Within SG4, Cu2ZrAs2 (P-3m1) is found to have a density of states within about 0.4 eV of the Fermi energy of 0.219 states/eV per atom.
Within PET-OMat-S (machine-learned potential), a Sr-on-Ca substitution (SrCa) in Ir2CaBaN2 (#115) (on 1 of 4 sublattice sites) is found to have a substitutional energy of 0.30 eV.
A neutral W vacancy in WInO4 (Cmmm) (24-atom cell, from the pure elements) was studied in r2SCAN+SOC, where its ΔE_f equals 6.44 eV.
Within PBEsol, the (100) surface of NbAgSe3 (#63) (5.2 Å thick) is found to have a surface energy γ of 0.97 J/m².
Within r2SCAN, an As-on-Se substitution (AsSe) in a sheet of GeSSe (with 8.33% arsenic) (remark: doubtful) is found to have an electron work function of 4.43 eV.
The (110) surface of YbB6 (#221) (5.8 Å thick) was studied in PBEsol, where its surface energy γ equals 3.18 J/m².
The (010) surface of MgBaF4 (#63) (7.2 Å thick) was studied in HSE06, where its calculated energy band gap equals 8.60 eV. Measurements on bulk MgBaF4 (Cmc21) find an optical gap of 9.5 eV (absorption onset from transmission and excitation spectra).
Cu4Cd2HfSnS8 (Amm2) was studied in vdW-DF, where its reciprocal of the direction-averaged inverse hole effective mass equals 0.509 m_0.